PtS2 (Pa-3, cubic)
functional: MACE-MPA-0 (machine-learned potential)
V/N: 17.2 Å^3/atom
measured: PtS2 (P-3m1): volume 18.26 Å³/atom (diffraction)

Ag (Fm-3m, cubic)
functional: DFT-PBE
V/N: 17.8 Å^3/atom
measured: volume 17.06 Å³/atom (diffraction)

HfTiO4 (Pmc2_1, orthorhombic)
functional: DFT-PBE
remark: doubtful
V/N: 18.8 Å^3/atom

SiGe7 (P-43m)
functional: GFN1-xTB (tight binding)
V/N: 24.0 Å^3/atom

Sc6GaTe2 (P-62m, hexagonal)
functional: DFT-PBEsol
V/N: 21.7 Å^3/atom

TiNbO4 (Pnc2, orthorhombic)
functional: MACE-MPA-0 (machine-learned potential)
V/N: 11.5 Å^3/atom

In2ScAlO6 (R3, rhombohedral)
functional: BLYP
V/N: 12.2 Å^3/atom

ZrTiS4 (P2_1/m, monoclinic)
functional: DFT-PBEsol
V/N: 18.3 Å^3/atom

In2ScGaAl4O12 (P1, triclinic)
functional: DFT-PBEsol
V/N: 11.2 Å^3/atom

ZrSnO4 (Cmmm, orthorhombic)
functional: SevenNet-l3i5 (machine-learned potential)
V/N: 13.0 Å^3/atom

4H-Ge (P6_3/mmc, hexagonal)
functional: DFT-r2SCAN
V/N: 22.8 Å^3/atom
measured: Ge (Fd-3m): volume 22.63 Å³/atom (298 K, diffraction)

cubic spinel ZnIn2O4
functional: DFT-PBEsol
V/N: 12.7 Å^3/atom